Simulation summary

Q: What does PBEsol give for cobalt aluminide [Cm] (-1% biaxial strain parallel to (010))?
A: The net moment is 0.1 μB/atom.

Q: What does r2SCAN give for Al2PAs [P3m1]?
A: The lowest optical phonon at the zone centre (negative if imaginary) is 52.59 cm⁻¹, the mean electronic relative permittivity is 7.784, the long-wavelength refractive index (mean over directions) is 2.790 and the birefringence (extraordinary less ordinary index) is 0.001.

Task: estimate the revPBE result for MnCo2NiAl4 [Cmmm] (Cmmm-ordered, unlike-pair fraction 71%) (remark: doubtful: it includes the strain energy of another functional's geometry).
Answer: energy relative to the Pmmm order 9.711 meV/atom

Q: What does HSE06 give for a nanosheet of bismuth(III) selenide (biaxial strain ε∥ = +3%)?
A: The ionization energy is 6.6 eV.

Q: What does WC give for MgZnO2 [Pmn21]?
A: The calculated smallest direct gap is 1.630 eV.
When MgZnO2 (alloy, P63mc) is measured, the band gap is 4.5 eV (film).

Task: estimate the PBE result for Ba3CdP2O [P4/mmm].
Answer: energy of formation -1.2 eV/atom

Q: What does PBE give for rock-salt CrN [Fm-3m] (remark: not the ground state; doubtful)?
A: The longitudinal speed of sound in a polycrystal is 7.720 km/s, the transverse speed of sound in a polycrystal is 4.288 km/s and the elastic Debye temperature is 683.9 K.

Q: What does PET-MAD-S 1.6 (machine-learned potential) give for SnSiO4 [Pmn21] (+1.5% biaxial strain parallel to (100))?
A: The volume is 10 Å³/atom.

Task: estimate the HSE06@PBE result for SiGe5N8 [Pm] (+1.5% strain along the [001] axis, no transverse cell relaxation).
Answer: calculated smallest direct gap 3.835 eV

Q: What does PET-OMat-S (machine-learned potential) give for CoCuSi2 [Pmn21] (remark: doubtful: it relaxed to a cell whose proportions differ from the given one's by over 8%)?
A: The shear modulus (Hill average) is 42.58 GPa and the Young's modulus (Hill average) is 116.0 GPa.

Task: estimate the PBEsol+U result for Zn2SeTe [P3m1].
Answer: lowest optical phonon at the zone centre (negative if imaginary) 42.93 cm⁻¹

Task: estimate the LDA result for GaAlAsSb [P3m1] (+1% biaxial strain parallel to (0001)) (remark: doubtful: the gap is so narrow that the bands may be inverted).
Answer: hole mass (harmonic mean over directions) 0.127 m_e

Task: estimate the PBE result for LaSc2S4Br [P4/mmm] (shear strain of +3% between the [001] and [100] directions).
Answer: calculated band gap 0.6 eV

Q: What does AM05 give for Au3Cd [Pm-3m] (at 3 GPa)?
A: The volume is 17 Å³/atom.
As measured, Au3Cd (P4/mmm) at ambient pressure has a volume of 17.46 Å³/atom (diffraction).

Q: What does PBE give for Zn3P2 [Ia-3] (+1% biaxial strain in the (001) plane)?
A: The volume is 19 Å³/atom.
Experimentally, unstrained Zn3P2 (P42/nmc) has a volume of 18.59 Å³/atom (diffraction).

Task: estimate the LAK result for HfZr2CN2 [P3m1] (-3% biaxial strain parallel to (11-20)).
Answer: density of states within about 0.2 eV of the Fermi level 0.257 states/eV per atom

Task: estimate the PBE result for Hf3Ge3N8 [C2].
Answer: hole mass (harmonic mean over directions) 0.903 m_e

Task: estimate the PBE result for rutile GeO2 [P42/mnm] (+2.4% biaxial strain in the (001) plane).
Answer: energy relative to the unstrained cell 9.112 meV/atom and mean in-plane stress, positive in tension 6.248 GPa

Task: estimate the WC result for orthorhombic copper germanium selenide (+1% biaxial strain parallel to (001)).
Answer: density of states within about 0.2 eV of the Fermi level 0.163 states/eV per atom

Q: What does PBE give for vacancy-ordered double perovskite potassium hexabromoplatinate (at the lattice parameters of K2PtCl6)?
A: The lowest optical phonon at the zone centre (negative if imaginary) is -33.93 cm⁻¹.

Task: estimate the r2SCAN result for Sn5C3 [Cm].
Answer: energy of formation 0.9 eV/atom

Task: estimate the WC result for MgZnTi2O6 [R3].
Answer: calculated band gap 3.3 eV

Q: What does PBEsol give for ZrO2 [P42/nmc]?
A: The shear modulus (Hill average) is 76.91 GPa, the Young's modulus (Hill average) is 203.4 GPa, the elastic constant C11 is 372.6 GPa, the elastic constant C12 is 223.3 GPa and the elastic constant C13 is 65.42 GPa.
Experiment gives ZrO2 (P42/nmc) a Young's modulus of 210 GPa (tetragonal, ceramic, approximate value, Y2O3-stabilised). Experiment gives ZrO2 (monoclinic, P21/c) a shear modulus of 96.3 GPa (polycrystal, 298 K).

Q: What does AM05 give for CdZn7O8 [Amm2] (at the lattice parameters of MgZn7O8)?
A: The mean electron mass is 0.13 m_e.

Q: What does PBE+D3(BJ) give for Sc6TeSe5 [P3m1]?
A: The energy of formation is -1.4 eV/atom.

Q: What does PET-OMat-S (machine-learned potential) give for GaInNSb [P4/mmm]?
A: The energy of formation is 0.7 eV/atom.

Q: What does mBJ give for gaspéite (nickel(II) carbonate)?
A: The net moment is 0.0 μB/atom.

Task: estimate the LDA result for a sheet of BiInSe3 (remark: without LO-TO splitting).
Answer: top optical phonon 204 cm-1

Q: What does PBE give for ZrTiSiGe [Pm]?
A: The density of states within about 0.4 eV of the Fermi level is 0.407 states/eV per atom.

Q: What does PBE give for cubic lead hafnate?
A: The bulk modulus is 169 GPa.
Measurements on PbHfO3 (orthorhombic perovskite, Pbam) find a bulk modulus of 142 GPa.

Q: What does MACE-MPA-0 (machine-learned potential) give for LuB3O6 [C2] (remark: without LO-TO splitting)?
A: The top optical phonon is 1430 cm-1.

Task: estimate the PBE result for Ba2ZrPbO6 [P4/mmm] (-1.5% biaxial strain parallel to (001)) (remark: doubtful: the gap is so narrow that the bands may be inverted).
Answer: hole mass (harmonic mean over directions) 1.504 m_e